Calculated properties

Sn2BiNbO6, two-dimensional structure, +3.2% in-plane biaxial strain / PBEsol / CBM depth below vacuum: 3.00 eV
Sc5In2N7 [C2/m], -1.5% equibiaxial strain in (001) / r²SCAN / total energy per atom referenced to zero strain: 8.163 meV per atom / avg. in-plane stress (+ = tension): -7.170 GPa
M'-YTaO4 [P2/c] / HSE06@PBE / theoretical E_g: 5.97 eV; vs experimental value: band gap 5.1 eV (powder, absorption edge and luminescence excitation)
ordered MoS1.25Se0.75 [Cm], biaxially strained by -3.6% in the (100) plane, cell otherwise fixed / GFN1-xTB (tight binding) (remark: doubtful: it relaxed to a cell whose proportions differ from the given one's by over 8%) / hole effective mass (harmonic mean over directions): 1.268 m_e / total energy per atom referenced to zero strain: 28.14 meV per atom / avg. in-plane stress (+ = tension): -7.194 GPa
SiO2 [Ima2], [100] axis strained uniaxially by +1.5% / Tersoff (force field) / average volume per atom: 18.8 Å³ per atom; vs experimental value: unstrained SiO2 (P3221): volume 12.58 Å³/atom (298 K, diffraction)
baddeleyite-type TiO2 [P21/c], biaxially strained by +3% in the (100) plane, cell otherwise fixed / PBEsol / mean distance to the closest neighbouring atom: 1.898 Å / shortest bond length from Ti to its first coordination sphere: 1.868 Å
Lu4AlNbO10 [Cc] / PBE / formation enthalpy: -3.19 eV atom⁻¹
D019 Ti3In [P63/mmc] / WC (remark: doubtful: it includes the strain energy of another functional's geometry) / formation enthalpy: -0.15 eV atom⁻¹
KMoAl2F6 [Fm-3m], in the KMoTl2F6 lattice / HSE06@PBE / largest local magnetic moment (spin contribution): 2.436 μ_B
orthorhombic WP2, [100] axis strained uniaxially by -1.2% / PBE / N(E) within ~0.2 eV of E_F: 0.170 states/eV per atom
δ-MoN [P63mc], -1.5% equibiaxial strain in (0001) / r²SCAN / a-axis length: 5.663 Å / lattice constant c: 5.691 Å / ρ: 9.242 g/cm^3 / mean distance to the closest neighbouring atom: 2.137 Å / shortest bond length from Mo to its first coordination sphere: 2.120 Å / distance from molybdenum to the furthest atom in its first coordination sphere: 2.216 Å; vs experimental value: unstrained MoN (hexagonal): density 9.2 g/cm³ (298 K); unstrained MoN (hexagonal, P63mc): a = 5.725, c = 5.608 Å (superstructure cell with doubled axes)
ZnHfP2 [R3m] / PBEsol / hole effective mass (harmonic mean over directions): 0.571 m_e
Ga2CS [R3m] / PBEsol / CBM effective mass: 0.31 m_e
SrSnO2 [P4mm] / HSE06@PBE / theoretical smallest valence-to-conduction band gap at the same k-point: 1.783 eV
ordered YSc0.5In0.5N2 [I4/mmm], +2% equibiaxial strain in (110) / PBE / a-axis length: 4.792 Å / lattice constant c: 9.781 Å / ρ: 5.822 g/cm^3 / mean distance to the closest neighbouring atom: 2.350 Å / shortest bond length from In to its first coordination sphere: 2.396 Å / distance from indium to the furthest atom in its first coordination sphere: 2.623 Å
Hf2MoN3 [P-3m1], +1.2% biaxial strain in the (0001) plane / r²SCAN (remark: doubtful) / total energy per atom referenced to zero strain: 2.047 meV per atom
InGa2AsSb2 [Cm], [100] axis strained uniaxially by +1.6% / MACE-MPA-0+D3(BJ) (machine-learned potential) / total energy per atom referenced to zero strain: 1.754 meV per atom / uniaxial tensile stress (negative in compression): 1.223 GPa
CoNbS4, two-dimensional structure / r²SCAN / theoretical smallest valence-to-conduction band gap at the same k-point: 0.182 eV
KLaO2 [R-3m], biaxially strained by +3.6% in the (10-10) plane, cell otherwise fixed / PBEsol (remark: doubtful) / hole effective mass (harmonic mean over directions): 1.830 m_e
rhombohedral KAsF6, [11-20] axis strained uniaxially by -3% / PBE / total energy per atom referenced to zero strain: 0.661 meV per atom / uniaxial tensile stress (negative in compression): -0.360 GPa
Sn2SbNbO6 [Amm2] / PBE (remark: doubtful: it includes the strain energy of another functional's geometry) / formation enthalpy: -1.60 eV atom⁻¹
Bi2CdO4 [I4/mmm], pressurized to 4 GPa / PBE / average volume per atom: 15.1 Å³ per atom; vs experimental value: Bi2CdO4 (I41/amd) at ambient pressure: volume 17.49 Å³/atom (293 K, diffraction)
ZrSi5C4Ge2 [R3] / r²SCAN / hole effective mass (harmonic mean over directions): 0.413 m_e
MgAgAs-type LuAuSn / PET-OMAD-S (machine-learned potential) / average volume per atom: 23.6 Å³ per atom; vs experimental value: volume 23.58 Å³/atom (diffraction)